Task: estimate the r2SCAN meta-GGA result for CuAsTe in Pnma.
Answer: volume 24.7 Å³ per atom

Task: estimate the r2SCAN meta-GGA result for Ti3Ga2Sn in Immm.
Answer: volume 16.7 Å³ per atom

Q: What does r2SCAN meta-GGA give for SnSc$_{2}$Sm$_{2}$SiO in C2/m?
A: The volume is 21.5 Å³ per atom.

Q: What does r2SCAN meta-GGA give for Dy$_{2}$O$_{3}$ in R$\bar{3}$m (without spin polarization)?
A: The volume is 13.5 Å³ per atom.
When Dy2O3 (Ia-3) is measured, the volume is 15.01 Å³/atom (diffraction).

Task: estimate the r2SCAN meta-GGA result for PdMg$_{9}$Si$_{10}$P$_{20}$ in P1.
Answer: volume 20.6 Å³ per atom

Task: estimate the r2SCAN+rVV10 result for KPb6MoS24 in Pm.
Answer: volume 25.7 Å³ per atom

Q: What does r2SCAN+U give for titanite-type MnSi$_{2}$O$_{5}$?
A: The volume is 9.7 Å³ per atom.

Task: estimate the r2SCAN+U result for CaMnO3 in R-3c.
Answer: volume 10.3 Å³ per atom